{"compound": "rhombohedral Mg3WO6", "space_group": "R-3", "system": "sulfur substituting for oxygen (site 1 of 2), 4.17% S", "method": "HSE06", "theoretical largest spacing between adjacent energy levels near the Fermi level [eV]": 3.804, "theoretical occupied-unoccupied gap [eV]": 3.804}
{"compound": "triclinic H3Sn2PCO3Cl2", "space_group": "P-1", "system": "arsenic substituting for carbon, 1 in 4", "method": "HSE06", "theoretical largest spacing between adjacent energy levels near the Fermi level [eV]": 1.689, "theoretical occupied-unoccupied gap [eV]": 1.189, "M_tot per cell [μB]": 1, "highest spin magnetic moment among all atomic sites [μB]": 0.164}
{"compound": "monoclinic AlTiNbO6", "space_group": "Cc", "system": "germanium substituting for aluminum, 1 in 4", "method": "HSE06", "theoretical largest spacing between adjacent energy levels near the Fermi level [eV]": 3.252, "theoretical occupied-unoccupied gap [eV]": 1.655, "M_tot per cell [μB]": 1, "highest spin magnetic moment among all atomic sites [μB]": 0.705}
{"compound": "tetragonal Ba2SrNBi", "space_group": "P4/mmm", "system": "neutral lithium at an interstitial site, 30-atom cell", "method": "HSE06", "remark": "doubtful", "theoretical largest spacing between adjacent energy levels near the Fermi level [eV]": 0.532}
{"compound": "CaWO4", "space_group": "C2/c", "system": "Ta substituting for W, 1 in 4", "method": "HSE06", "theoretical largest spacing between adjacent energy levels near the Fermi level [eV]": 4.792, "theoretical occupied-unoccupied gap [eV]": 0.301, "M_tot per cell [μB]": 1, "highest spin magnetic moment among all atomic sites [μB]": 0.330}
{"compound": "chalcopyrite CuAlS2", "space_group": "I-42d", "method": "HSE06", "theoretical largest spacing between adjacent energy levels near the Fermi level [eV]": 3.145, "theoretical occupied-unoccupied gap [eV]": 3.145, "expt.": "band gap 3.49 eV (300 K, optical)"}
{"compound": "majindeite (Mg2Mo3O8)", "system": "strontium substituting for magnesium (4-fold site), 1 in 4", "method": "v2-sregTM", "remark": "doubtful: this method may have relaxed the cell to another structure than the given one", "theoretical largest spacing between adjacent energy levels near the Fermi level [eV]": 0.726, "theoretical occupied-unoccupied gap [eV]": 0.726}
{"compound": "triclinic Cu3Mo2O9", "space_group": "P-1", "method": "HSE06", "theoretical largest spacing between adjacent energy levels near the Fermi level [eV]": 3.134, "theoretical occupied-unoccupied gap [eV]": 3.134, "highest spin magnetic moment among all atomic sites [μB]": 0.738, "expt.": "Cu3Mo2O9 (monoclinic P2_1/m, P21/m): ordered moment 0.74 μB (for Cu, 1.6 K, neutron powder diffraction)"}
{"compound": "orthorhombic Ga7P3As4", "space_group": "Imm2", "system": "beryllium substituting for gallium (site 4 of 7), 1 in 14", "method": "PBEsol", "theoretical largest spacing between adjacent energy levels near the Fermi level [eV]": 1.099, "theoretical occupied-unoccupied gap [eV]": 0.000}
{"compound": "rhombohedral ScCd3InO6", "space_group": "R3m", "system": "neutral antisite scandium on the indium sublattice, 44-atom cell", "method": "HSEsol", "theoretical largest spacing between adjacent energy levels near the Fermi level [eV]": 1.838, "theoretical occupied-unoccupied gap [eV]": 1.838}
{"compound": "Ga5AlP2As4", "space_group": "P3m1", "system": "neutral P vacancy (site 1 of 2), 36-atom cell", "method": "HSE06", "remark": "doubtful", "theoretical largest spacing between adjacent energy levels near the Fermi level [eV]": 0.358, "M_tot per cell [μB]": 1}
{"compound": "monoclinic Hg3Zn3SeTe5", "space_group": "Pm", "system": "antimony substituting for mercury (site 2 of 3), 1 in 6", "method": "r2SCAN", "theoretical largest spacing between adjacent energy levels near the Fermi level [eV]": 0.660, "theoretical occupied-unoccupied gap [eV]": 0.000}
{"compound": "Cd5Zn3Se6Te2", "space_group": "R3m", "method": "HSEsol", "theoretical largest spacing between adjacent energy levels near the Fermi level [eV]": 0.513, "theoretical occupied-unoccupied gap [eV]": 0.513}
{"compound": "La2WO6", "space_group": "P21/c", "system": "N substituting for O (site 2 of 3), 1 in 24", "method": "PBEsol", "remark": "doubtful", "theoretical largest spacing between adjacent energy levels near the Fermi level [eV]": 1.611}
{"compound": "monoclinic Hf2Se3Te", "space_group": "Pm", "system": "neutral tellurium monovacancy, 24-atom cell", "method": "HSE06+D3(BJ)", "theoretical largest spacing between adjacent energy levels near the Fermi level [eV]": 1.282, "theoretical occupied-unoccupied gap [eV]": 0.000}
{"compound": "bixbyite In2O3", "space_group": "Ia-3", "system": "bismuth substituting for indium (site 1 of 2), 1 in 16", "method": "GW (G₀W₀@HSE06)", "theoretical largest spacing between adjacent energy levels near the Fermi level [eV]": 2.645, "theoretical occupied-unoccupied gap [eV]": 2.645, "expt.": "undoped In2O3 (bixbyite, Ia-3): band gap 2.7 eV (indirect, from optical absorption, approximate)"}
{"compound": "monoclinic Sr2PbSnO6", "space_group": "P21/c", "method": "HSE06", "theoretical largest spacing between adjacent energy levels near the Fermi level [eV]": 2.315, "theoretical occupied-unoccupied gap [eV]": 2.315}
{"compound": "tetragonal SrTiO3", "space_group": "I4/mcm", "method": "RS-DDH", "theoretical largest spacing between adjacent energy levels near the Fermi level [eV]": 3.569, "theoretical occupied-unoccupied gap [eV]": 3.569, "expt.": "band gap 3.26 eV (perovskite, single crystal, 3 K, optical absorption)"}
{"compound": "stannite Cu2CdSnS4", "space_group": "I-42m", "method": "HSE06", "remark": "doubtful", "theoretical largest spacing between adjacent energy levels near the Fermi level [eV]": 1.110, "expt.": "band gap 1.38 eV"}
{"compound": "rutile GeO2", "space_group": "P42/mnm", "system": "boron substituting for germanium, 12.5% B", "method": "r2SCAN0", "remark": "doubtful", "theoretical largest spacing between adjacent energy levels near the Fermi level [eV]": 2.785, "expt.": "undoped GeO2 (rutile, P42/mnm): band gap 4.68 eV (10 K, optical absorption)"}
{"compound": "YAP (YAlO3)", "system": "phosphorus substituting for oxygen (4-fold site), 4.17% P", "method": "r2SCAN", "theoretical largest spacing between adjacent energy levels near the Fermi level [eV]": 3.293, "theoretical occupied-unoccupied gap [eV]": 1.078}
{"compound": "wurtz-stannite Cu2HgSiS4", "system": "carbon substituting for sulfur (site 3 of 3), 12.5% C", "method": "WC", "remark": "doubtful", "theoretical largest spacing between adjacent energy levels near the Fermi level [eV]": 0.463}
{"compound": "CdS", "space_group": "Pmmn", "system": "Cl substituting for S (site 1 of 2), 1 in 12", "method": "LDA", "theoretical largest spacing between adjacent energy levels near the Fermi level [eV]": 0.926, "theoretical occupied-unoccupied gap [eV]": 0.000, "expt.": "undoped CdS (P63mc): band gap 2.4 eV (295 K)"}
{"compound": "triclinic In6GaP4As3", "space_group": "P1", "system": "antimony substituting for phosphorus (site 1 of 4), 1 in 8", "method": "HSE06", "theoretical largest spacing between adjacent energy levels near the Fermi level [eV]": 0.791, "theoretical occupied-unoccupied gap [eV]": 0.791}
{"compound": "ZrSn2Se6", "system": "neutral antisite zirconium on the tin sublattice in a sheet, 36-atom cell", "method": "HSE06", "theoretical largest spacing between adjacent energy levels near the Fermi level [eV]": 0.989, "theoretical occupied-unoccupied gap [eV]": 0.989}
{"compound": "monoclinic Zr2TiGeO8", "space_group": "C2/m", "system": "neutral zirconium monovacancy, 36-atom cell", "method": "DD-RSH-CAM", "theoretical largest spacing between adjacent energy levels near the Fermi level [eV]": 3.261, "theoretical occupied-unoccupied gap [eV]": 3.261, "M_tot per cell [μB]": 4, "highest spin magnetic moment among all atomic sites [μB]": 0.798}
{"compound": "triclinic VNCl4", "space_group": "P-1", "method": "rVV10", "theoretical largest spacing between adjacent energy levels near the Fermi level [eV]": 1.123, "theoretical occupied-unoccupied gap [eV]": 1.123}
{"compound": "monoclinic InAl2As3", "space_group": "Cc", "method": "AM05", "theoretical largest spacing between adjacent energy levels near the Fermi level [eV]": 1.141, "theoretical occupied-unoccupied gap [eV]": 1.141}
{"compound": "ferroelectric LiNbO3", "space_group": "R3c", "system": "Lu substituting for Nb, 1 in 8", "method": "HSE06", "theoretical largest spacing between adjacent energy levels near the Fermi level [eV]": 2.354, "theoretical occupied-unoccupied gap [eV]": 1.898, "M_tot per cell [μB]": 2, "highest spin magnetic moment among all atomic sites [μB]": 0.791, "expt.": "undoped LiNbO3 (R3c): band gap 4.09 eV (UV absorption edge)"}
{"compound": "monoclinic Mg2V2O7", "space_group": "C2/c", "system": "gold substituting for magnesium, 1 in 8", "method": "DD-r2SCANH", "remark": "doubtful", "theoretical largest spacing between adjacent energy levels near the Fermi level [eV]": 3.582}
{"compound": "β-BeO", "system": "selenium substituting for oxygen, 1 in 16", "method": "HSE06", "theoretical largest spacing between adjacent energy levels near the Fermi level [eV]": 6.611, "theoretical occupied-unoccupied gap [eV]": 6.611, "expt.": "undoped BeO (P63mc): band gap 10.6 eV"}
{"compound": "tetragonal CsMg4P2As", "space_group": "P4/mmm", "system": "germanium substituting for arsenic, 1 in 4", "method": "HSE06", "theoretical largest spacing between adjacent energy levels near the Fermi level [eV]": 1.455, "theoretical occupied-unoccupied gap [eV]": 0.000, "M_tot per cell [μB]": 1, "highest spin magnetic moment among all atomic sites [μB]": 0.213}